Computed values

According to DFT-LDA, the (110) surface of tetragonal SiS2 (space group I-42d) (17.1 Å film) has an E_surf of 0.82 J m⁻². At the DFT-LDA level, B2 AlNi (space group Pm-3m) shows a lattice parameter a of 2.838 Å. Measurements on it find a = 2.887 Å (298 K). At the PBE+D3(BJ) level, GaAl2N2As (space group P21) (remark: doubtful: it includes the strain energy of another functional's geometry) shows an enthalpy of formation of -0.76 eV/atom. According to MS2, TiGeO4 (space group I4_1/a) (remark: doubtful: it includes the strain energy of another functional's geometry) has an enthalpy of formation of -2.32 eV/atom. At the MACE-MPA-0 (machine-learned potential) level, the YLaS3(11-20) surface (space group P3m1) (film 4.5 angstroms in thickness) shows an E_surf of 0.49 J m⁻². At the DFT (PBE) level, the Nb2CN(11-20) surface (space group P3m1) (film 9.8 angstroms in thickness) (remark: doubtful: it includes the strain energy of another functional's geometry) shows an E_surf of 1.46 J m⁻². According to DFT (PBE), rock-salt SrS has an average ε_∞ of 4.651, a n_∞ (orientational average) of 2.156 and a linear birefringence (e-ray index minus o-ray index) of 0.000. Measurements on it find an electronic permittivity of 4.4 (rock-salt) and a refractive index of 2.107 (at 589 nm, tabulated sodium D-line value). At the HSE06+D3(BJ) level, a neutral Li vacancy in Li2ClBr (space group R-3m) (28-atom cell) (remark: doubtful) shows a M_tot per cell of 0.000 μB and a largest atomic spin magnetic moment of 0.000 μB. At the r2SCAN meta-GGA level, MoWO6 (space group Amm2) (remark: doubtful: the cell and its end members may not have kept one structure) shows a mixing enthalpy with respect to Cmcm WO3 and Cmcm MoO3 of 2.445 meV atom⁻¹. At the DFT (PBE) level, the SnNiCuAg(110) surface (space group F-43m) (film 8.9 angstroms in thickness) shows a vacuum work function of 4.35 eV. According to PBE+D3(BJ), the (11-20) surface of La2O2Se (space group P-3m1) (8.1 Å film) (remark: doubtful: it includes the strain energy of another functional's geometry) has an E_surf of 1.09 J m⁻². At the DFT (PBEsol) level, v_Ir⁰ in IrRe3 (space group I4/mmm) (in the rhenium-rich limit, using a cell of 32 atoms) shows an energy of formation of 3.49 eV.